Simulation summary

According to r²SCAN+rVV10, HgZrI$_2$ (R3m, #160) has a volume of 33.0 Å³/atom.
At the r²SCAN+U level, NaBiMnF6 (P-31c) shows a volume of 14.8 Å³/atom.
In experiments on CeNiGe2 (Cmcm), the volume is 18.65 Å³/atom (diffraction). According to DFT (r2SCAN), CeNiGe$_2$ (Cmcm, #63) has a volume of 18.7 Å³/atom.
According to DFT (r2SCAN), MgInSn4 (P21/c) has a volume of 26.5 Å³/atom.
According to r²SCAN+U, Ag2CoF4 (Pbca) has a volume of 13.6 Å³/atom.
According to DFT (r2SCAN), Ca$_2$CuZn$_2$As$_3$ (P6$_3$/mmc, #194) has a volume of 20.4 Å³/atom.
According to DFT (r2SCAN), HfFeNiAl (F$\bar{4}$3m, #216) has a volume of 13.9 Å³/atom.
According to DFT (r2SCAN), SrPtGa$_6$ (P4/mmm, #123) has a volume of 19.4 Å³/atom.
At the DFT (r2SCAN) level, YCo$_4$B$_4$ (P4$_2$/nmc, #137) shows a volume of 9.6 Å³/atom.
At the DFT (r2SCAN) level, Pt$_5$InSi (P4/mmm, #123) shows a volume of 15.9 Å³/atom.
According to DFT (r2SCAN), cesium tetrafluoroaurate (Immm, #71) has a volume of 18.9 Å³/atom.
According to DFT (r2SCAN), Mn$_2$NiPt$_9$ (P4/mmm, #123) has a volume of 14.8 Å³/atom.
According to r²SCAN+rVV10, TlNF (P2$_1$/c, #14) has a volume of 21.4 Å³/atom.
At the DFT (r2SCAN) level, Y2PdZn3Al4 (P-4m2) shows a volume of 18.3 Å³/atom.
According to DFT (r2SCAN), CoPt$_9$Ga$_2$ (P4/mmm, #123) has a volume of 14.8 Å³/atom.
At the DFT (r2SCAN) level, CaRhPd$_2$In$_4$ (R$\bar{3}$m, #166) shows a volume of 21.2 Å³/atom.
When Li5GaO4 (Pbca) is measured, the volume is 9.60 Å³/atom (diffraction). At the DFT (r2SCAN) level, pentalithium gallate (Pbca, #61) shows a volume of 9.4 Å³/atom.
When Ni2ZrSn (Fm-3m) is measured, the volume is 15.38 Å³/atom (diffraction). According to DFT (r2SCAN), Heusler Ni$_2$ZrSn has a volume of 15.4 Å³/atom.
At the DFT (r2SCAN) level, Ba$_8$RhIn$_2$ (C2/m, #12) shows a volume of 43.0 Å³/atom.
In the lab, C3H7N2O4PS (P21/c) shows a volume of 11.09 Å³/atom (120 K, diffraction). At the r²SCAN+rVV10 level, C$_3$H$_7$N$_2$O$_4$PS (P2$_1$/c, #14) shows a volume of 10.5 Å³/atom.
According to r²SCAN+rVV10, PuSeBr (Pmmn, #59) has a volume of 32.2 Å³/atom.
At the DFT (r2SCAN) level, Pd$_2$In$_2$Al (P$\bar{3}$m1, #164) shows a volume of 18.4 Å³/atom.
According to DFT (r2SCAN), NiRh2Cu (I-4m2) has a volume of 12.4 Å³/atom.
According to r²SCAN+rVV10, Li2Hf(OH)6 (R-3) has a volume of 7.9 Å³/atom.
According to DFT (r2SCAN), NdTb$_3$S$_6$ (P2$_1$/m, #11) has a volume of 24.0 Å³/atom.
According to r²SCAN+rVV10, Ac2NSBr (C2/m, monoclinic) has a volume of 28.2 Å³/atom.
In the lab, YbMgPd (Pnma) shows a volume of 21.93 Å³/atom (diffraction). At the DFT (r2SCAN) level, YbMgPd (Pnma) shows a volume of 21.5 Å³/atom.
At the DFT (r2SCAN) level, Mn$_{10}$CuGe$_5$ (I422, #97) shows a volume of 14.4 Å³/atom.
According to DFT (r2SCAN), CsAg5F8 (C2/m) has a volume of 16.4 Å³/atom.
According to DFT (r2SCAN), Ca$_2$MgGe$_2$ (P4/mbm, #127) has a volume of 24.0 Å³/atom.
At the r²SCAN+rVV10 level, FeTa$_2$S$_6$ (C2/m, #12) shows a volume of 19.2 Å³/atom.
According to DFT (r2SCAN), Ca$_2$AgWO$_6$ (P2$_1$/c, #14) has a volume of 12.5 Å³/atom.